Computed values

With DFT-r2SCAN, we obtain for the Be2SnGeP4(001) surface (I-4) (terminated by half a plane of BeSn over 2 P, from the bulk band edges) an ionization potential (IP) of 4.61 eV.
With DFT-HSE06, we obtain for the (011) surface of BaGdAuSe3 (Cmcm) (ending in Au over Se, from the bulk band edges) an ionization potential (IP) of 5.62 eV.
With r²SCAN+rVV10, we obtain for the (100) surface of Ga4SbAs3 (P-43m) (ending in half a plane of SbAs over 2 Ga, from the bulk band edges) an ionization potential (IP) of 5.01 eV.
Calculations on the Ba3SrTa2O9(01-11) surface (P-3m1) (terminated by half a plane of BaO over Ba, from the bulk band edges) with DFT-r2SCAN yield an ionization potential (IP) of 3.93 eV.
Calculations on the BiS2(101) surface (P21) (terminated by S over Bi, from the bulk band edges) with r²SCAN+rVV10 yield an ionization potential (IP) of 5.40 eV.
With DFT-HSE06, we obtain for the K3OCl(010) surface (Pnma) (terminated by K over O, from the bulk band edges) an ionization potential (IP) of 3.03 eV.
Calculations on the (111) surface of SrCa2SnTe4 (P2/m) (ending in SrCa2SnTe4 over SrCa2SnTe4, from the bulk band edges) with r²SCAN+rVV10 yield an ionization potential (IP) of 4.53 eV.
With r²SCAN+rVV10, we obtain for the CuPt-type InGaAs2(01-18) surface (terminated by InGaAs over As, from the bulk band edges) an ionization potential (IP) of 4.88 eV.
With DFT-HSE06, we obtain for the Mg3ZnO4(110) surface (P-43m) (terminated by MgZnO2 over Mg2O2, from the bulk band edges) an ionization potential (IP) of 7.11 eV.
Calculations on the (11-20) surface of Mg3WO6 (R-3) (ending in O over 2 Mg, from the bulk band edges) with DFT-HSE06 yield an ionization potential (IP) of 7.32 eV.
Calculations on the MgHg4Te5(100) surface (I-4m2) (terminated by MgHg4Te5 over MgHg4Te5, from the bulk band edges) with DFT-HSE06 yield an ionization potential (IP) of 5.40 eV.
With r²SCAN+rVV10, we obtain for the Ag2Al2Te3S(11-1) surface (C2) (terminated by AgAlTe over S, from the bulk band edges) an ionization potential (IP) of 5.46 eV.
With DFT-HSE06, we obtain for the CaSnO3(101) surface (Imma) (terminated by O over Sn2O2, from the bulk band edges) an ionization potential (IP) of 6.87 eV. Experimentally, CaSnO3 (Pnma) has an ionisation energy of 8.207 eV (film, 17 nm, in situ UPS).
With DFT-HSE06, we obtain for the cubic K2Sn2O3(110) surface (terminated by half a plane of K2Sn2 over O, from the bulk band edges) an ionization potential (IP) of 2.07 eV.
With DFT-r2SCAN, we obtain for the beta-KBH4(110) surface (terminated by 2 H over KB, from the bulk band edges) an ionization potential (IP) of 7.09 eV.
Calculations on the BeGeAsP(011) surface (I212121) (terminated by half a plane of As over Ge, from the bulk band edges) with DFT-HSE06 yield an ionization potential (IP) of 5.13 eV.